## Li2CdSnSi2 (R3m), on the lattice of Li2CdSnGe2
r2SCAN meta-GGA results
density of states within about 0.2 eV of the Fermi level: 0.132 states/eV per atom

## Rh (Fm-3m)
LAK results
density of states within about 0.2 eV of the Fermi level: 1.369 states/eV per atom
mean Fermi velocity: 5.876 10⁵ m/s

## Ag3Sb (Pmmn, #59), biaxially strained by +3% in the (010) plane
DFT-LDA results
density of states within about 0.2 eV of the Fermi level: 0.238 states/eV per atom

## Cd2SbBr (P3m1), on the lattice of Cd2AsBr
LAK results
density of states within about 0.2 eV of the Fermi level: 0.157 states/eV per atom

## Al2Cu (I4/mmm, #139), 6 GPa
DFT (PBE) results
density of states within about 0.2 eV of the Fermi level: 0.362 states/eV per atom

## rhodium(IV) oxide (Fm-3m, #225)
DFT (PBE) results
density of states within about 0.2 eV of the Fermi level: 0.460 states/eV per atom
mean Fermi velocity: 4.585 10⁵ m/s

## L12 Fe3Ga (Pm-3m), -0.8% uniaxial strain along [001]
DFT-LDA results
density of states within about 0.2 eV of the Fermi level: 0.761 states/eV per atom
spin polarisation near the Fermi level: 6.40 %
largest spin moment on one atom: 2.137 μB
energy relative to the unstrained cell: 0.186 meV/atom
uniaxial stress, positive in tension: -0.548 GPa
measured: unstrained Fe3Ga (Fm-3m): ordered moment 2.5 μB (for Fe)

## ReSSe (P-3m1, #164), biaxially strained by -2% in the (0001) plane
PBE+D3(BJ) results
density of states within about 0.2 eV of the Fermi level: 0.622 states/eV per atom
mean in-plane stress, positive in tension: -1.909 GPa

## SrPd2As2 (I4/mmm, #139), 2 GPa
DFT-LDA results
density of states within about 0.2 eV of the Fermi level: 0.359 states/eV per atom

## WZrSe4 (P-6m2, #187)
PBE+D3(BJ) results
remark: doubtful
density of states within about 0.2 eV of the Fermi level: 0.208 states/eV per atom

## Hf2V2Si3Ge (Pm, #6), in the unit cell of Ti2V2Si3Ge
DFT (PBEsol) results
density of states within about 0.2 eV of the Fermi level: 0.525 states/eV per atom

## K2TlRuF6 (Fm-3m, #225)
DFT (PBEsol) results
density of states within about 0.2 eV of the Fermi level: 0.757 states/eV per atom
spin polarisation near the Fermi level: -100 %
largest spin moment on one atom: 0.629 μB